First-principles data

r²SCAN gives RhAl2 [Fd-3m] a formation energy of -0.85 eV per atom.
r2SCAN0 predicts that Ba11Sr4ScO16 [I4/mmm] has a formation energy of -2.77 eV per atom.
r2SCANh gives LiLaBi2 [P4/nmm] a formation energy of -0.95 eV per atom.
r2SCANh predicts that Ga24SnGe5O48 [P2/m] has a formation energy of -2.04 eV per atom.
r²SCAN predicts that KMg2Cd2As3 [R-3m] has a formation energy of -0.60 eV per atom.
r2SCAN+U gives pseudobrookite Fe2TiO5 a formation energy of -2.27 eV per atom. In the lab, it shows a formation enthalpy of -1753.5 kJ/mol, or -2.2717 eV/atom (pseudobrookite, 298 K).
r²SCAN gives Ba12V4O19 [C2] a formation energy of -2.87 eV per atom.
r²SCAN gives Hf2Zr3N4 [C2/m] a formation energy of -1.76 eV per atom.
r2SCAN+rVV10 predicts that NaGaGeS4 [P21/c] has a formation energy of -0.80 eV per atom.
r²SCAN gives Ca4Au3Ga [Pmm2] a formation energy of -0.75 eV per atom.
r2SCAN+rVV10 predicts that Ni7GeC32O32 [R3] has a formation energy of -0.58 eV per atom.
r²SCAN predicts that PbBiVO5 [C2/m] has a formation energy of -1.94 eV per atom.
r²SCAN predicts that Fe5Ge [P-3m1] has a formation energy of -0.05 eV per atom.
r2SCAN+rVV10 gives Na3GdBr6 [P21/c] a formation energy of -1.91 eV per atom.
r²SCAN predicts that Y5In2O [Pnma] has a formation energy of -1.09 eV per atom.
HSE06+D3 gives MgAl2Se2S2 [R-3m] a formation energy of -1.25 eV per atom.
r²SCAN gives HgGeS [P21/m] a formation energy of -0.12 eV per atom.
r²SCAN predicts that CuPdS2 [P42/mmc] has a formation energy of -0.35 eV per atom.
r2SCAN+D4 predicts that 2H-TaS2 (no spin) has a formation energy of -1.21 eV per atom. Measurements on TaS2 (P63/mmc) find a formation enthalpy of -354 kJ/mol, or -1.223 eV/atom (powder, Kubaschewski's thermochemical tables).
r2SCAN+rVV10 gives AgCu2SbSe4 [I-4] a formation energy of -0.17 eV per atom.
r2SCAN+rVV10 predicts that N2S3O2 [C2/c] has a formation energy of -0.16 eV per atom.
r2SCAN+rVV10 predicts that CsSb4O6I [P6/mmm] has a formation energy of -1.47 eV per atom.
r2SCAN+rVV10 predicts that Cs2MgTe2 [Ibam] has a formation energy of -1.29 eV per atom.
r²SCAN predicts that La2NiBi4 [P-4m2] has a formation energy of -0.74 eV per atom.
r²SCAN gives ordered BeSnAs0.5P1.5 [C2] a formation energy of -0.28 eV per atom.
r²SCAN predicts that Cu19Sn16 [P1] has a formation energy of 0.02 eV per atom.
r²SCAN gives Sc6C3Se2 [C2/m] a formation energy of -1.18 eV per atom.
r2SCAN+U gives Ho8Cr7O28(SO4) [I222] a formation energy of -2.82 eV per atom.
r2SCAN+rVV10 predicts that Sc6Pt5 [Immm] has a formation energy of -1.20 eV per atom.
r²SCAN predicts that Ta2WB2 [P4/mbm] has a formation energy of -0.73 eV per atom.
r2SCAN+D4 predicts that ZrGeTe [P4/nmm] has a formation energy of -0.91 eV per atom.
r²SCAN gives Bi8NiSi7O28 [P1] a formation energy of -2.07 eV per atom.